Simulation summary

RuRhNi2Cu8 (space group I4/mmm) by optB88-vdW → density of states within about 0.4 eV of the Fermi level 0.895 states/eV per atom, largest spin moment on one atom 0.338 μB
TiMo₃S₂Te₆ (space group No. 156), under 1.5 GPa by HSE06 hybrid DFT → density of states within about 0.4 eV of the Fermi level 0.163 states/eV per atom
Pd₉InSn₂ (space group No. 123) by MVS → density of states within about 0.4 eV of the Fermi level 0.550 states/eV per atom
AlB₅N₃P₃ (space group No. 38) by GFN1-xTB (tight binding) → density of states within about 0.4 eV of the Fermi level 0.254 states/eV per atom
Ba₂CuAuAs₂ (space group No. 12), applied [010]–[100] shear of +2.25% by r2SCAN meta-GGA → density of states within about 0.4 eV of the Fermi level 0.139 states/eV per atom
TaPt₃ (space group No. 59) by OFR2 → density of states within about 0.4 eV of the Fermi level 0.527 states/eV per atom
Ti5CrN6 (space group C2/m) by vdW-DF2 (remark: not the ground state) → density of states within about 0.4 eV of the Fermi level 0.500 states/eV per atom, spin polarisation near the Fermi level 9.51 %, largest spin moment on one atom 1.967 μB
CoNiAl₄O₈ (space group No. 216) by DFT (PBEsol) (remark: not the ground state) → density of states within about 0.4 eV of the Fermi level 0.411 states/eV per atom, spin polarisation near the Fermi level -99.97 %, shear modulus (Hill average) 70.33 GPa, Young's modulus (Hill average) 189.4 GPa, elastic constant C11 256.5 GPa, elastic constant C12 179.5 GPa
CaPdGa (space group P21/c) by r2SCAN+D3(BJ)-ATM → density of states within about 0.4 eV of the Fermi level 0.379 states/eV per atom
TaCoGe (space group P42/mmc) by r2SCAN meta-GGA → density of states within about 0.4 eV of the Fermi level 0.598 states/eV per atom, energy relative to the F-43m order 381.1 meV/atom
Fe2Ga2S5 (space group P63/mmc) by DFT-LDA → density of states within about 0.4 eV of the Fermi level 0.472 states/eV per atom
Co₂FeSi (space group No. 131) by optB88-vdW → density of states within about 0.4 eV of the Fermi level 0.819 states/eV per atom, spin polarisation near the Fermi level -47.34 %, largest spin moment on one atom 2.674 μB [observed: Co2FeSi (L2_1 full Heusler, Fm-3m): ordered moment = 2.6 μB (for Fe, 300 K, XMCD at L2)]